Simulation summary

[r2SCAN+rVV10] NaBa2Ta3O9 in P-3m1, #164: ΔH_f = -3.1 eV/atom
[r2SCAN+rVV10] CsK4Bi4 (201) surface in C2/m, #12: surface energy γ = 0.3 J m⁻²
[r²SCAN] Ni3O4 in Cmmm, #65: magnetization M = 0.0 μB per atom
[r2SCAN+rVV10] BiSb3Te3 in R3m, #160: bulk modulus B_0 = 34 GPa
[r2SCAN+rVV10] Sm5Bi4Te in I4/m: mass density = 8.85 g/cc, decomposition energy (negative if stable) = 0 meV per atom, electronic DOS g(E_F) = 0.23 per eV per atom
[r²SCAN] CaAl2Si2 (114) surface in I4/mmm, #139: surface energy γ = 0.6 J m⁻²
[HSE06] rutile HfO2 in P42/mnm: theoretical direct band gap = 5.66 eV [experimental value: HfO2 (monoclinic, P21/c): smallest direct gap = 5.61 eV (powder, 300 K, diffuse reflectance)]
[r²SCAN] A15 Nb3In (221) surface: surface energy γ = 2.1 J m⁻²
[r2SCAN+rVV10] Hg2NpO4 in P2_1/c, #14: atomic volume = 17 Å³/atom
[HSEsol] Ag16In8Al8TeSe31 in P1: atomic volume = 26 Å³/atom
[r²SCAN] Cs24Pr7LuO24 in Cm, (010) surface (remark: perhaps lowered by a distortion): surface energy γ = 0.3 J m⁻²
[r²SCAN] ordered Mg0.5Cd0.5S in P-4m2, #115: magnetization M = 0.0 μB per atom
[r²SCAN] AgGeSiP3 in Cc, (001) surface: surface energy γ = 0.7 J m⁻²
[r²SCAN] 6R-CaSi2 in R-3m: mass density = 2.44 g/cc, decomposition energy (negative if stable) = -16 meV per atom, cohesive energy of the solid = 4.24 eV/atom, electronic DOS g(E_F) = 0.15 per eV per atom [experimental value: density = 2.5 g/cm³ (C12)]
[the study of a defect (r2SCAN+rVV10, against HSE06's band edges)] SbAsS3 in Pnma, Sn on Sb's site: formation energy of the defect with the Fermi level at mid-gap, under growth conditions that favour it = 0.29 eV
[r²SCAN] Ba5O4 in I4/m, #87: ΔH_f = -2.4 eV/atom
[r²SCAN] PbMg18Hg17S36 in C2, #5: ΔH_f = -0.9 eV/atom
[HSE06] Ti2SnO6 in P-31m, #162: theoretical direct band gap = 3.96 eV, theoretical band gap with SOC = 3.47 eV
[r2SCAN+rVV10] Bi2Te3 in P2_1/m, #11: magnetization M = 0.0 μB per atom
[r²SCAN] inverse spinel Mn2FeO4 in Imma, #74: maximum local moment m_max = 3.83 Bohr magnetons, J_s = 0.61 T, magnitude of the spin polarisation of the Fermi-level density of states = 100 %, min(E_non-FM) − E_FM = -170 meV per magnetic atom [experimental value: Mn2FeO4 (spinel): saturation moment per atom = 0.221 μB]
[r2SCAN+rVV10] CuZn2AlSe4 (110) surface in I-4, #82: surface energy γ = 0.8 J m⁻²
[r2SCAN+rVV10] 3R-TaS2 (0001) surface: surface energy γ = 0.2 J m⁻²
[r²SCAN] Sc4AsS3 in R-3m, #166: bulk modulus B_0 = 100 GPa
[r2SCAN+rVV10] As4Se3 in Pnma, #62: mass density = 4.49 g/cc, decomposition energy (negative if stable) = 20 meV per atom, cohesive energy of the solid = 2.98 eV/atom
[PBEsol] HfCoP in Pnma, #62: mass density = 11.25 g/cc, decomposition energy (negative if stable) = -118 meV per atom, electronic DOS g(E_F) = 0.12 per eV per atom
[r²SCAN] Ni2Co3O8 in Imm2, #44: bulk modulus B_0 = 178 GPa
[r2SCAN+rVV10] AgAl5Se8 in P-42m: theoretical VBM–CBM gap = 1.8 eV
[r²SCAN] Ba2Cd3Bi4 in Cmce, #64: mass density = 8.28 g/cc, decomposition energy (negative if stable) = 14 meV per atom, cohesive energy of the solid = 2.41 eV/atom, electronic DOS g(E_F) = 0.33 per eV per atom
[r2SCAN+rVV10] AgCuCdSiS4 (001) surface in I-4, #82: surface energy γ = 0.5 J m⁻²
[r2SCAN+rVV10] Y2RhGa in P2_1/m, #11: modulus of rigidity = 17 GPa, elastic modulus = 49 GPa
[r2SCAN+U] LiCoPO4 in Cc, #9: atomic volume = 12 Å³/atom [experimental value: LiCoPO4 (Pnma): volume = 10.11 Å³/atom (300 K, diffraction)]
[PBEsol] L12 TaRh3 in Pm-3m, (110) surface: surface energy γ = 3.1 J m⁻²